Calculated properties

Calculations on ZnAuLaSb2 (space group P3m1, no. 156) with hybrid DFT (HSE06) yield a V/N of 27.9 A^3/atom.
Calculations on infinite-layer CuSrO2 (uniaxial strain ∥ [110]: +2.4%) with MACE-MPA-0 (machine-learned potential) yield a V/N of 13.8 A^3/atom.
Calculations on PbGa2Te4 (space group C2/m, no. 12) with HSE12s yield a V/N of 34.9 A^3/atom.
With hybrid DFT (HSE06), we obtain for WCa2O5 (space group C2/c, no. 15) a V/N of 13.2 A^3/atom.
Calculations on GaTa4Si (space group I422, no. 97) with DFT (PBEsol) yield a V/N of 16.2 A^3/atom.
With PET-MAD-S 1.6 (machine-learned potential), we obtain for GaInAlBSb2As2 (space group Pm, no. 6) a V/N of 24.3 A^3/atom.
Calculations on Cu2Pd (space group Fd-3m, no. 227) with PET-OMat-S (machine-learned potential) yield a V/N of 13.0 A^3/atom.
With r2SCAN+rVV10, we obtain for CaMgO2 (space group P4/nmm) a V/N of 12.5 A^3/atom.
Calculations on VMgO3 (space group Cmcm, no. 63) (-0.8% (100) biaxial strain) with DFT (PBEsol) yield a V/N of 13.7 A^3/atom. Measurements on unstrained VMgO3 (Cmmm) find a volume of 13.88 Å³/atom (diffraction).
With hybrid DFT (HSE06), we obtain for AlNiGe (space group F-43m, no. 216) (pressurized to 12 GPa) a V/N of 13.5 A^3/atom.
With mBEEF, we obtain for Al4AgCa (space group F-43m, no. 216) a V/N of 19.7 A^3/atom.
With DFT (PBEsol), we obtain for Rb3NaAuICl2 (space group Pm) a V/N of 35.9 A^3/atom.